Computed values

tetragonal intermetallic Mg4AuIn2 (I4/mmm) / r2SCAN / a-axis resistivity at room temperature 6.6 μΩ-cm / resistivity ρ_c at room temperature 12 μΩ-cm
ZrSi2-type HfGe2 / r2SCAN / a-axis resistivity at room temperature 20 μΩ-cm / b-axis resistivity at room temperature 65 μΩ-cm / resistivity ρ_c at room temperature 19 μΩ-cm; vs experiment: resistivity = 170 μΩ cm (polycrystal, 293 K, four-probe)
orthorhombic intermetallic Co5Ir (Amm2) / PBEsol / a-axis resistivity at room temperature 21 μΩ-cm / b-axis resistivity at room temperature 16 μΩ-cm / resistivity ρ_c at room temperature 20 μΩ-cm
hexagonal intermetallic Hf4Al3 (P6/mmm) / r2SCAN / a-axis resistivity at room temperature 31 μΩ-cm / resistivity ρ_c at room temperature 13 μΩ-cm
tetragonal intermetallic ErZn12 (I4/mmm) / r2SCAN / a-axis resistivity at room temperature 13 μΩ-cm / resistivity ρ_c at room temperature 7.1 μΩ-cm
tetragonal hafnium niobium telluride Hf2NbTe2 (I4/mmm) / PBEsol with spin–orbit coupling / a-axis resistivity at room temperature 24 μΩ-cm / resistivity ρ_c at room temperature 78 μΩ-cm
rhombohedral Zr6ON (R-3) / r2SCAN / a-axis resistivity at room temperature 74 μΩ-cm / resistivity ρ_c at room temperature 49 μΩ-cm
orthorhombic intermetallic NiPtCuGa (Pmmm) / PBEsol with spin–orbit coupling / a-axis resistivity at room temperature 10 μΩ-cm / b-axis resistivity at room temperature 18 μΩ-cm / resistivity ρ_c at room temperature 13 μΩ-cm